| Compound | Symmetry | System | measured | Method | Remark | Result |
|---|---|---|---|---|---|---|
| Ce7Ni3 | P63mc | - | - | rVV10 | - | magnetic moment 0.19 μB/atom |
| LiCa3OsO6 | R-3c | - | - | B3LYP | - | computed VBM–CBM gap 2.90 eV |
| BaLa2In2Se7 | Pbam | - | - | rVV10 | - | a-axis lattice constant 12.314 Å; b 13.162 Å; cell length c 4.256 Å |
| D03 triiron silicide | - | - | formation enthalpy = -93.8 kJ/mol, or -0.243 eV/atom (298 K) | PBE0 | - | formation energy from the elements -0.13 eV atom⁻¹ |
| Heusler AlHfPd2 | Fm-3m | - | a = 6.376 Å (L2_1 Heusler, polycrystal, powder XRD) | B3LYP | - | a-axis lattice constant 6.466 Å |
| rock-salt NaBr | Fm-3m | - | formation enthalpy = -86 kcal/mol (298 K) | AM05 | - | formation energy from the elements -1.54 eV atom⁻¹ |
| α-stannous oxide | - | - | volume = 17.46 Å³/atom (diffraction) | optB88-vdW | - | atomic volume 18.3 Å3/atom |
| Nd3Ga3Ge2O10S3 | P-62c | - | - | r²SCAN+D4 | - | formation energy from the elements -2.39 eV atom⁻¹ |
| rock-salt europium(II) oxide | - | - | formation enthalpy = -592 kJ/mol (298 K) | hybrid DFT (HSE06) | - | formation energy from the elements -2.74 eV atom⁻¹ |
| perovskite lanthanum rhodate | - | - | volume = 12.43 Å³/atom (294 K, diffraction) | DFT (PBEsol) | - | atomic volume 12.3 Å3/atom |
| spinel zinc gallate | Fd-3m | - | bulk modulus = 233 GPa (spinel) | rev-vdW-DF2 | - | bulk modulus 176 GPa |
| orthorhombic SnZrS3 | Pnma | - | highest zone-centre phonon = 331.5 cm⁻¹ (single crystal, 5 K, Raman) | PBE+D3 | without LO-TO splitting | highest-frequency Γ mode without LO–TO splitting 334 1/cm |
| orthorhombic tetraindium triselenide | Pnnm | - | longitudinal speed of sound = 3.15 km/s (polycrystal, ultrasonic measurement), transverse speed of sound = 1.81 km/s (polycrystal, ultrasonic measurement), Debye temperature = 198 K (from elastic constants, ultrasonic pulse-echo) | revPBE+D3 | - | P-wave velocity 3.13 km s⁻¹; transverse sound velocity 1.75 km s⁻¹; Debye temperature θ_D 190 K |
| hexagonal GaInO3 | P6_3/mmc | structure from r2SCAN relaxation | GaInO3 (β-Ga2O3 type, C2/m): band gap = 3.3 eV (approximate) | GLLB-SC | - | computed minimum direct band gap 3.84 eV |
| orthorhombic lithium gallium oxide | Pna2_1 | structure from r2SCAN relaxation | band gap = 5.2 eV | LC-ωPBE | - | computed minimum direct band gap 10.55 eV |
| B1 magnesia | - | structure from r2SCAN relaxation | band gap = 7.6 eV | r²SCAN with spin-orbit coupling | - | computed minimum direct band gap 5.67 eV |